formula & symmetry & functional & result & measured \\
\hline
wurtzite-derived Zn3WN4 & - & HSE & computed smallest direct gap 4.07 eV; computed energy gap including spin-orbit interaction 3.85 eV; computed SOC-corrected minimum direct gap 4.05 eV & band gap 4.0 eV (powder, diffuse reflectance) \\
Ba1 O1 S1 Zn1 & P3m1, #156 & r²SCAN & principal component of the electric field gradient at the sulfur site -7.55 ×10²¹ V/m²; EFG asymmetry parameter η at the S site 0.00; magnitude of the S quadrupole coupling constant 12.7 MHz; max. NQR freq. (S) 6.34 MHz & - \\
intermetallic Ga3Sn & I4/mmm, #139 & r²SCAN & number of electrons in occupied 5p states per Sn atom 2.2; normalized first moment of the occupied Sn 5p projected density of states about EF -3.83 eV & - \\
lanthanum zirconium arsenide (La4ZrAs5) & I4, #79 & r2SCAN+rVV10 & average Bader volume per La atom 22.5 Å3; average Bader volume per Zr atom 16.4 Å3; average Bader volume per As atom 33.1 Å3 & - \\
TaAl4 & I4/m & r²SCAN & first-neighbor distance r(Al–Al) 2.68 angstrom; Ta–Al nearest-neighbor distance 2.79 angstrom & - \\
potassium protactinium oxide (K4PaO5) & P-1, #2 & r²SCAN & Nv at 300 K 4.9e+20 per cm³; splitting between the top valence band and the next same-spin band 0.02 eV; energy separation between the spin-up and spin-down valence-band maxima 0.16 eV & - \\
strontium yttrium palladium antimonide (Sr2YPd4Sb3) & P-4m2, #115 & r²SCAN & Fermi-level DOS including spin-orbit effects 0.57 per eV per atom & - \\
As1 Cs2 F6 Na1 & Fm-3m, #225 & r²SCAN & volume 17.4 Å^3/atom & - \\